{"formula": "MgP2SnS6", "case": "sheet, -0.8% biaxial strain in its plane", "xc": "r2SCAN meta-GGA", "EA [eV]": 3.7}
{"formula": "ordered Ca0.5Sr0.5FI", "sg": "R-3m", "xc": "PET-MAD-S 1.6+D3(BJ) (machine-learned potential)", "bulk modulus [GPa]": 23}
{"formula": "SiGe", "sg": "I-4m2", "xc": "vdW-DF-cx", "N(E) within ~0.2 eV of EF [states/eV per atom]": 0.358}
{"formula": "ReSSe", "sg": "R3m", "xc": "DFT-LDA", "N(E) within ~0.2 eV of EF [states/eV per atom]": 0.668, "mean Fermi velocity ⟨vF⟩ [10⁵ m/s]": 3.594}
{"formula": "intermetallic TaV6Sn6", "sg": "P6/mmm", "xc": "DFT (PBE)", "V/N [Å^3/atom]": 18}
{"formula": "ordered TiNiGe0.5Si0.5", "sg": "P21/m", "case": "+1% biaxial strain in the (010) plane", "xc": "r2SCAN meta-GGA", "remark": "doubtful: the average over energy may be far from the value at the Fermi level itself, and can even change the other way", "N(E) within ~0.4 eV of EF [states/eV per atom]": 0.486}
{"formula": "intermetallic MnPtNi6", "sg": "P4/mmm", "xc": "PET-OMat-S (machine-learned potential)", "remark": "without LO-TO splitting", "top zone-centre optical mode [cm-1]": 272}
{"formula": "tetragonal monostrontium ruthenate", "sg": "I4/mcm", "experiment": "SrRuO3 (perovskite): saturation moment per atom = 0.32 μB (approximate, ground state)", "xc": "PW91", "net spin moment [μ_B/atom]": 0.4}
{"formula": "caesium lead iodide (CsPbI3)", "sg": "I4/mcm", "experiment": "CsPbI3 (Pnma): volume = 44.39 Å³/atom (293 K, diffraction)", "xc": "PET-MAD-S 1.6 (machine-learned potential)", "V/N [Å^3/atom]": 49}
{"formula": "hafnium niobium selenide HfNbSe4", "sg": "R-3m", "case": "at 6 GPa", "xc": "r2SCAN meta-GGA", "V/N [Å^3/atom]": 19}
{"formula": "Cd2ZnSeTe2", "sg": "P3m1", "case": "-0.8% biaxial strain in the (10-10) plane", "xc": "DFT (PBEsol)", "lattice parameter c [Å]": 21.46, "density [g cm⁻³]": 5.792, "average nearest-neighbor distance [Å]": 2.637, "shortest Cd–neighbor distance in the first coordination shell [Å]": 2.621, "longest Cd–neighbour distance in the first coordination sphere [Å]": 2.798, "lattice strain Δd/d0 of the (10-10) planes [%]": 0.817}
{"formula": "tungsten molybdenum nitride W2MoN3", "sg": "Amm2", "case": "-1.5% biaxial strain in the (010) plane", "xc": "MACE-MPA-0 (machine-learned potential)", "V/N [Å^3/atom]": 10}